Computed values

Formula & Space group & System & measured & Theory & Remark & Result \\
\hline
MnAu2Ag6 & P-1 & +1% uniaxial strain along [100] & - & SevenNet-l3i5 (machine-learned potential) & - & volume per atom 17.8 A^3/atom \\
PdPtB & Fdd2 & - & - & TM & doubtful: it includes the strain energy of another functional's geometry & energy difference ΔE with respect to the Pmn21 ordered configuration -9.547 meV/atom \\
hafnium molybdenum vanadium nitride HfMo$_3$V$_2$N$_6$ & P3m1 & - & - & DFT-r2SCAN & - & volume per atom 9.8 A^3/atom \\
krypton & Fm-3m & external pressure of 6 GPa & - & DFT-r2SCAN & doubtful & harmonic mean of the directional hole effective masses 1.074 mₑ \\
cesium rubidium thallium iodide Cs$_2$RbTl$_3$I$_6$ & C2/m & -1.2% isotropic strain within the (001) plane & - & DFT-HSE06 & - & a-axis lattice constant 8.960 angstrom; b-axis lattice constant 15.51 angstrom; unit-cell edge length c 9.177 angstrom; mass density 4.754 g cm⁻³; mean nearest-neighbour distance 3.617 angstrom; shortest center-to-vertex distance in the Cs coordination polyhedron 3.823 angstrom \\
GaAlAsSb & P3m1 & - & - & DFT-PBEsol & - & ΔH$_f$ -0.17 eV per atom \\
MoRu6Co & Cmm2 & - & - & DFT-r2SCAN & - & volume per atom 13.4 A^3/atom \\
Ta-Mo-Pd compound Ta$_2$MoPd$_9$ & P4/mmm & - & - & DFT-r2SCAN & - & calculated band gap E$_g$ 0.00 eV \\
Mn-Pt-Ni compound MnPt$_3$Ni$_4$ & P4/mmm & +1% isotropic strain within the (001) plane & - & HSE12s & not the ground state & total magnetic moment per atom 1.21 μ_B/atom \\
In4NPAs2 & P3m1 & at 2 GPa & - & GFN1-xTB (tight binding) & - & volume per atom 23.8 A^3/atom \\
Ru3Ir2Si5 & C2/m & - & - & MS0 & - & N(E) within ~0.2 eV of E$_F$ 0.180 states/eV per atom \\
double perovskite barium nickel tungstate & - & - & a = 8.064 Å (diffraction) & DFT-PBEsol & - & a-axis lattice constant 8.009 angstrom; mass density 7.928 g cm⁻³; mean nearest-neighbour distance 2.127 angstrom \\
iron gold silicide Fe$_2$Au$_5$Si & Pbam & - & - & DFT-PBEsol & not the ground state & total magnetic moment per atom 0.73 μ_B/atom \\
Ga5N4P & R3m & - & - & PET-MAD-S 1.6 (machine-learned potential) & - & isotropic shear modulus μ (Hill approximation) 79.89 GPa; E$_{VRH}$ 204.2 GPa; single-crystal elastic constant C11 265.3 GPa; single-crystal elastic constant C12 97.09 GPa; single-crystal elastic constant C13 81.59 GPa; single-crystal elastic constant C33 331.5 GPa \\
Ca-Pt-Al compound Ca$_2$Pt$_2$Al & Immm & - & - & r2SCAN+rVV10 & - & N(E) within ~0.2 eV of E$_F$ 0.380 states/eV per atom \\
Hf5ZrAlAs2 & Amm2 & - & - & vdW-DF-C09 & - & N(E) within ~0.2 eV of E$_F$ 0.277 states/eV per atom \\